First-principles data

1. PbS (space group P63mc): rev-vdW-DF2 volume 27 Å³ per atom [lab value: PbS (Fm-3m): volume 26.15 Å³/atom (diffraction)]
2. trigonal PdCuAgCo (space group P3m1), +1.6% biaxial strain parallel to (0001): PBEsol volume 15 Å³ per atom
3. cubic Laves phase V2Hf, -1% biaxial strain parallel to (001): PBEsol volume 16 Å³ per atom [lab value: unstrained V2Hf (Fd-3m): volume 16.87 Å³/atom (diffraction)]
4. orthorhombic Zr2PbSrO6 (space group Pmm2): PBEsol volume 14 Å³ per atom
5. hexagonal CuLu3S3Te2 (space group P-62m): MACE-MPA-0 (machine-learned potential) volume 36 Å³ per atom
6. monoclinic ordered In0.5Ga0.375Al0.125N (space group Pm), -2% biaxial strain parallel to (001): PBE volume 13 Å³ per atom
7. Sr2FeTaO6 (space group P4/mmm), -1.6% uniaxial strain along [100]: r2SCAN volume 13 Å³ per atom [lab value: unstrained Sr2FeTaO6 (P21/c): volume 12.57 Å³/atom (diffraction)]
8. monoclinic VZrSe4 (space group Pc), -1.2% biaxial strain parallel to (001): PBEsol volume 21 Å³ per atom
9. orthorhombic ordered Cd0.25Zn0.75S0.5Te0.5 (space group Cmm2), ε_[001] = +1%, uniaxial: PET-OMAD-S (machine-learned potential) volume 25 Å³ per atom
10. orthorhombic Ni3Fe3O8 (space group Imm2), ε_[001] = -1.6%, uniaxial: MACE-MPA-0 (machine-learned potential) volume 11 Å³ per atom
11. monoclinic CrW3P8 (space group Cm): PBE volume 14 Å³ per atom
12. rhombohedral ordered Mg0.2Zn0.8O (space group R3m), +3% biaxial strain parallel to (0001): rigid-ion Morse (force field) volume 12 Å³ per atom
13. tetragonal Ni2SrGe2 (space group I4/mmm): PET-OMat-S (machine-learned potential) volume 18 Å³ per atom
14. orthorhombic IrTiSi (space group Pnma): PBEsol volume 14 Å³ per atom
15. δ′-NbN (space group P6_3/mmc): LDA volume 10 Å³ per atom [lab value: volume 10.55 Å³/atom (diffraction)]
16. bcc Pt: MS2 volume 15 Å³ per atom [lab value: Pt (Fm-3m): volume 15.09 Å³/atom (diffraction)]
17. Cu4O3 (space group I41/amd), +1.2% biaxial strain in the (001) plane: LDA volume 12 Å³ per atom [lab value: unstrained Cu4O3 (I41/amd): volume 12.09 Å³/atom (diffraction)]
18. rhombohedral ordered InP0.8As0.2 (space group R3m), +1.5% biaxial strain parallel to (0001): GFN1-xTB (tight binding) volume 27 Å³ per atom
19. rock salt SnTe (space group Fm-3m): PBE volume 33 Å³ per atom [lab value: volume 31.11 Å³/atom (diffraction)]
20. AuGaSeTe (space group R3m): SevenNet-0 (machine-learned potential) volume 29 Å³ per atom
21. MgPb2SSe2 (space group P-3m1): PET-OMat-S (machine-learned potential) volume 26 Å³ per atom
22. tetragonal CuBaOF (space group P4/nmm): revPBE volume 16 Å³ per atom
23. NaCl-type AgF, +1% biaxial strain parallel to (110): PBEsol volume 14 Å³ per atom [lab value: unstrained AgF (Fm-3m): volume 14.89 Å³/atom (diffraction)]
24. tetragonal Th3Ge2 (space group P4/mbm): PBEsol volume 26 Å³ per atom [lab value: volume 26.51 Å³/atom (diffraction)]